Computed values

compound & symmetry & case & functional & remark & result & measured \\
\hline
monoclinic hafnium(IV) oxide & P2₁/c & under biaxial strain of +3% in the (001) plane & GW (G0W0@PBE) & - & computed energy gap 5.51 eV & unstrained HfO2 (P21/c): band gap 5.9 eV \\
TaMoSn₂S₈ & Pmm2 & - & r2SCAN & - & density of states N(E) averaged over approximately EF ± 0.4 eV 0.325 states/eV per atom & - \\
AlBiFe₂O₆ & C2/m & - & PBEsol & not the ground state & mean distance d_avg of the 6 nearest atoms from the Al site 2.255 Å & - \\
GaN & - & sheet & PBEsol+D3(BJ) & - & ionization energy 5.39 eV & - \\
Sc4YN5 & R-3m & - & PBEsol & without LO-TO splitting & highest Γ-point phonon frequency 624 cm⁻¹ & - \\
TiZr2S4Se2 & - & sheet & r2SCAN & doubtful: it includes the strain energy of another functional's geometry & E_form -1.62 eV/atom & - \\
BaAg₂SnS₄ & I222 & under biaxial strain of +1% in the (001) plane & PBE0@PBE & - & computed lowest direct band-gap energy E_dir 2.815 eV & - \\
Ge₂ZrTiO₆ & Fm-3m & - & PBEsol & doubtful & harmonic mean of the directional hole effective masses 1.553 m_e & - \\
ordered HgS₀.₅Se₀.₅ & P-4m2 & - & LDA & - & volume 26.3 Å3/atom & - \\
WSSe & - & 2D slab, isotropic in-plane strain of -0.8% & PBEsol & - & E_strain 2.162 meV/atom; mean in-plane 2D stress (positive = tensile) -1.395 N/m & - \\
Li₂BiNbO₆ & R3 & - & MACE-MPA-0 (machine-learned potential) & - & lowest zone-center optical phonon frequency (negative if imaginary) 101.5 cm⁻¹ & - \\
HfZrTi2O8 & Pmmm & +1% biaxial strain in the (001) plane & r2SCAN & - & volume 11.8 Å3/atom & - \\
HfZrSe4 & - & sheet, +3% biaxial strain in its plane & PBE & - & mean nearest-neighbour distance 2.711 Å; thickness excluding van der Waals radii 3.056 Å; shortest Zr–neighbor distance in the first coordination shell 2.729 Å; longest Zr–neighbour distance in the first coordination sphere 2.732 Å & - \\
Ta₃SbO₁₀ & Pmm2 & - & LDA & - & harmonic mean of the directional hole effective masses 1.912 m_e & - \\
Ca₃FeN₃ & P6₃/m & +1% (0001) biaxial strain, out-of-plane dimension fixed & r2SCAN & - & computed energy gap 0.00 eV & - \\
Li₃Ni₃TiO₈ & C2/c & - & PBE+U & - & unit cell dimension a 10.35 Å; cell length b 5.740 Å; c-axis lattice parameter 10.22 Å; angle β between the conventional lattice vectors a and c 111.3 degrees & - \\
calcite-type vanadium(III) borate & - & FM & vdW-DF-C09 & - & computed energy gap 0.00 eV & - \\
TiW₂N₃ & I4/mmm & - & WC & - & density of states N(E) averaged over approximately EF ± 0.2 eV 0.535 states/eV per atom & - \\
α-quartz silicon(IV) oxide & P3₂21 & under biaxial strain of +0.8% in the (0001) plane & PBE & - & static dielectric constant 4.6 & unstrained SiO2 (quartz, P3121): static permittivity 4.5 (at 1.8 GHz) \\
ordered Hf₀.₅Ti₀.₅O₂ & I4₁md & - & GW (G0W0@PBE) & - & computed energy gap 3.89 eV & Hf0.5Ti0.5O2 (orthorhombic, Pbcn): optical gap 3.42 eV (film, annealed, indirect allowed transition, XPS Hf:Ti 0.38:0.62, optical absorption) \\
zinc-blende boron monophosphide & F-43m & under biaxial strain of -2.4% in the (110) plane & PBEsol & without LO-TO splitting & highest Γ-point phonon frequency 858 cm⁻¹ & unstrained BP (zinc blende, F-43m): highest zone-centre phonon 794 cm⁻¹ (300 K, Raman scattering) \\
NaTaO3 & R-3 & - & HSE06@PBE & - & computed energy gap 6.67 eV & NaTaO3 (perovskite, Pnma): band gap 4.0 eV (powder, diffuse reflectance) \\
ordered Hf₀.₇₅Zr₀.₂₅Se₂ & Amm2 & - & PBEsol & - & volume 23.0 Å3/atom & - \\
Sr₃Ti₂SnO₉ & P4/mmm & -1.2% [100] uniaxial strain & PBE & - & c-axis lattice parameter 12.01 Å; mass per unit volume 5.404 g cm⁻³; mean nearest-neighbour distance 2.134 Å; shortest O–neighbor distance in the first coordination shell 1.947 Å; longest O–neighbour distance in the first coordination sphere 2.098 Å; mean lateral strain ε_lat 0.285 % & - \\
ordered Sn₀.₁Ge₀.₇Si₀.₂ & R3m & under biaxial strain of -2% in the (0001) plane & PBE & - & volume 23.5 Å3/atom & - \\
Cd3MgS2Se2 & P3m1 & - & RPBE & - & computed energy gap 1.22 eV & - \\
GeVCSn & R3m & P = 8 GPa & rev-vdW-DF2 & - & volume 16.2 Å3/atom & - \\
Li2AuP & P63/mmc & +2.4% biaxial strain in the (0001) plane & r2SCAN & - & density of states N(E) averaged over approximately EF ± 0.2 eV 0.064 states/eV per atom; E_strain 11.49 meV/atom; average in-plane stress (σxx + σyy)/2 (tensile > 0) 4.682 GPa & - \\
In5AlP4As2 & P3m1 & - & MACE-MPA-0 (machine-learned potential) & - & G_VRH 27.12 GPa; Hill Young's modulus EH 71.20 GPa; single-crystal elastic constant C11 102.1 GPa; single-crystal elastic constant C12 53.53 GPa; single-crystal elastic constant C13 35.39 GPa; single-crystal elastic constant C33 118.2 GPa & - \\
Sr₂HfPbO₆ & Fm-3m & - & PBE & - & E_form -2.44 eV/atom & - \\
CrReO₆ & P4/mmm & P = 2.5 GPa & LDA & - & density of states at the Fermi level 0.312 states/eV per atom & - \\
InGa2Al3N6 & Cm & +3% uniaxial strain along [100] & GW (G0W0@PBEsol) & - & computed energy gap 3.46 eV & - \\